Simulation summary

Sr6SSe3Te2 (C2/m, monoclinic) by PBE0+SOC → calculated E_gap 3.16 eV
cadmium gallate (P-42m, tetragonal), (001)-plane biaxial strain: +2.4% by r2SCAN0 → calculated E_gap 4.09 eV [experiment: unstrained CdGa2O4 (Fd-3m): band gap = 3.5 eV (powder, diffuse reflectance)]
ordered InSbS1.5Se1.5 (R3m, rhombohedral) by LDA → calculated E_gap 0.78 eV
Li2LaAlO4 (I-42m, tetragonal), (110)-plane biaxial strain: +2.4% by r2SCAN → calculated E_gap 5.18 eV
CeFeGe3 (I4mm, tetragonal), +1% uniaxial deformation along [001] by HSE06 → calculated E_gap 0.00 eV [experiment: unstrained CeFeGe3 (BaNiSn3 type, I4mm): band gap = 0 eV (a metal, no gap)]
ordered MgSe0.5Te0.5 (I-42d, tetragonal), (001)-plane biaxial strain: +1.2% by HSE06 → calculated E_gap 3.13 eV
Ga2PbBr6 (R3, rhombohedral), (0001)-plane biaxial strain: -3% by HSE06+D3 → calculated E_gap 3.59 eV
Sc3Bi2Te (C2/m, monoclinic) by HSE06 → calculated E_gap 0.00 eV